Simulation summary

r²SCAN+SOC run on Sr4SnAs [Cmcm] finished: volume per atom = 35.9 A^3/atom
SevenNet-0+D3(BJ) (machine-learned potential) run on MgCdZn2Te4 [Cm] finished: heat of formation = -0.49 eV/atom
hybrid DFT (HSE06) run on BiSbF6 [Amm2] (remark: doubtful: it includes the strain energy of another functional's geometry) finished: ΔH_mix relative to BiF3 (Cmcm) and SbF3 (Cmcm) = 12.62 meV/atom
HSE12s run on MgScNO [P4/mmm] finished: computed lowest direct bandgap = 2.235 eV
PET-OMat-S (machine-learned potential) run on SrCa3Rh6Mg2 [R3m] finished: volume per atom = 19.4 A^3/atom
SG4 run on Ti3Au2Ga [P4/mmm] finished: volume per atom = 15.9 A^3/atom
PET-OMat-S (machine-learned potential) run on MgAuZn2 [I-4m2] finished: stiffness matrix element C44 = 28.41 GPa, VRH Poisson's ratio = 0.387, vL (polycrystal) = 3.441 km/s, transverse acoustic velocity vT in polycrystalline form = 1.479 km/s, Debye characteristic temperature from elastic data = 195.3 K
PET-OMat-S (machine-learned potential) run on KRhTe2 [R-3m] finished: lowest zone-centre optic mode frequency (negative when imaginary) = 75.92 cm⁻¹, lattice thermal conductivity (κxx + κyy + κzz)/3 at 300 K = 2.782 W/m-K, 300 K lattice thermal conductivity (LTC) transverse to the c axis = 3.584 W/m-K, lattice thermal conductivity κL along c at 300 K = 1.177 W/m-K, κl,avg (300 K, no isotope scattering) = 2.809 W/m-K
DFT (r2SCAN) run on zinc-blende ZnSe [F-43m], +2.25% shear strain between [110] and [001] finished: lattice thermal conductivity (κxx + κyy + κzz)/3 at 300 K = 18.47 W/m-K, κl,avg (300 K, no isotope scattering) = 19.61 W/m-K; vs measured: unstrained ZnSe (sphalerite, F-43m): thermal conductivity 19 W/(m K)
DFT (r2SCAN) run on ZrPd2Au [I4/mmm] finished: volume per atom = 16.7 A^3/atom
DFT-LDA run on beta-BeO finished: threshold energy for strong absorption (10 per micrometer) = 8.035 eV, spectral reflectance at 589 nm = 7.344 %, 589 nm refractive index = 1.744, k (589 nm) = 0.000, 193 nm refractive index = 1.926, k (193 nm) = 0.000; vs measured: BeO (hexagonal, P63mc): refractive index 1.72 (at 589 nm)
r²SCAN+SOC run on TiMoRuPt [Ama2] finished: density of states within about 0.2 eV of the Fermi energy = 0.881 states/eV per atom
DFT (PBEsol) run on hexagonal InFeO3, under an applied pressure of 12 GPa (remark: not the ground state; doubtful) finished: lowest zone-centre optic mode frequency (negative when imaginary) = 82.86 cm⁻¹
r²SCAN+D3(BJ) run on Sb2Se2Te [R-3m], under an applied pressure of 3 GPa finished: volume per atom = 26.9 A^3/atom; vs measured: Sb2Se2Te (R3m) at ambient pressure: volume 28.79 Å³/atom (diffraction)
PET-OMAD-S (machine-learned potential) run on HfSiC2 [P6_3mc] finished: G_VRH = 56.53 GPa, VRH-averaged elastic modulus E = 152.5 GPa, stiffness matrix element C11 = 275.7 GPa, stiffness matrix element C12 = 103.0 GPa, stiffness matrix element C13 = 123.1 GPa, stiffness matrix element C33 = 264.4 GPa
MS-B86bl run on Ag4SrSb2 [R-3m] finished: heat of formation = -0.34 eV/atom
DFT (r2SCAN) run on NbWAl [I4mm], in the unit cell of VWAl finished: ρ(300 K) = 32.9 micro-ohm cm
DFT (PBEsol) run on HgZn5S4Te2 [R3], +1.5% shear strain between [11-20] and [0001] finished: energy relative to the unstrained structure = 0.346 meV/atom, shear stress component = 0.322 GPa
N12 run on Ta3AlC2 MAX phase, +1.5% [1-100] uniaxial strain finished: computed Eg = 0.00 eV
hybrid DFT (HSE06) run on PtPdAgZn [Pmmm] finished: transverse acoustic velocity vT in polycrystalline form = 1.728 km/s, Debye characteristic temperature from elastic data = 234.0 K
HSE06+D3(BJ) run on BiSb3S4F4 [Pm] finished: volume per atom = 17.9 A^3/atom
r²SCAN+D3(BJ) run on Na3AuI2 [I4/mmm] finished: volume per atom = 30.4 A^3/atom
DFT (PBEsol) run on Ag4TiGeS6 [P1] finished: volume per atom = 21.5 A^3/atom
DFT (PBEsol) run on Mg2LaCuP3 [P6_3/mmc] finished: density of states within about 0.4 eV of the Fermi energy = 0.396 states/eV per atom, G_VRH = 19.67 GPa, VRH-averaged elastic modulus E = 53.95 GPa, stiffness matrix element C11 = 112.4 GPa, stiffness matrix element C12 = 58.26 GPa, stiffness matrix element C13 = 42.24 GPa